{"compound": "ZnSiO3", "space_group": "No. 72", "method": "GLLB-SC", "me* [m₀]": 0.51}
{"compound": "BiO2", "space_group": "No. 136", "system": "started as Imma", "measured": "BiO2 (P21/m): volume 23.80 Å³/atom (298 K, diffraction)", "method": "r2SCAN+rVV10", "cell volume per atom [Å^3/atom]": 15.3}
{"compound": "Co2PF", "space_group": "No. 166", "method": "DFT-PBEsol", "electronic density of states near the Fermi level (within about 0.2 eV) [states/eV per atom]": 0.711, "mean carrier speed at the Fermi energy [10⁵ m/s]": 2.651}
{"compound": "SnSi5Ge6", "space_group": "No. 25", "system": "-0.5% uniaxial strain along [100]", "method": "GFN1-xTB (tight binding)", "total energy per atom referenced to zero strain [meV/atom]": 0.173, "longitudinal stress in uniaxial tension (+) or compression (−) [GPa]": -0.481}